Computed values

When Sr2AgO2Cl [R-3m] is calculated with an estimate of Ce³⁺'s light (PBEsol ΔSCF and a learned potential's force constants), the predicted Stokes shift ΔS of the Ce³⁺ activator is 0.78 eV and the est. emission FWHM per band (Ce³⁺ doublet, 300 K) is 363 meV.
We ran r²SCAN+rVV10 on Mg5Al7O16 [P2/m] (remark: the magnetic order is undecided) and found that its highest magnetic moment on any atom is 0.14 μB, its saturation magnetization is 0.04 T and its magnitude of the spin polarisation of the Fermi-level density of states is 99 %.
We ran r2SCAN on In3CrO6(21-34) [R-3] (remark: on (21−34), next to In and O) and found that its Ea(H2* dissociation, r2SCAN) is 0.51 eV, its r2SCAN H2(g) dissociative chemisorption barrier is 0.336 eV and its ETS(H2 dissociation, r²SCAN) is 0.34 eV.
When calcium plumbate [Pbam] is calculated with r²SCAN+rVV10, the ΔHf is -2.43 eV per atom.
We ran r2SCAN on Nb16V15TeO80 [Cm] and found that its crystallographic density Dx is 3.28 g/cc, its energy relative to competing phases is 18 meV/atom, its cohesive energy of the solid is 6.25 eV per atom and its density of states at the Fermi level is 0.10 per eV per atom.
We ran r²SCAN+rVV10 on Sm2MgSe4 [Fd-3m] and found that its modulus of elasticity in shear is 19 GPa and its elastic modulus is 52 GPa.
We ran r²SCAN+rVV10 on RbTmBr4(110) [C2/c] (remark: 4f levels left out) and found that its VBM depth below vacuum is 6.53 eV.
When TaPt [P4/mmm] is calculated with r2SCAN, the crystallographic density Dx is 19.38 g/cc, the energy relative to competing phases is -16 meV/atom, the cohesive energy of the solid is 7.47 eV per atom and the density of states at the Fermi level is 0.50 per eV per atom.
When Nb4CuSi [P4/mcc] is calculated with PBEsol, the ΔHf is -0.28 eV per atom.
When YZnAl(11-24) [P63/mmc] is calculated with r2SCAN, the E_surf is 1.32 J/m^2.
When HfNF [P21/c] (NM calculation) is calculated with r2SCAN, the crystallographic density Dx is 9.45 g/cc and the cohesive energy of the solid is 6.86 eV per atom.
We ran rev-vdW-DF2 on NdIrCl [R-3m] (remark: 4f levels left out) and found that its theoretical bandgap is 0.00 eV.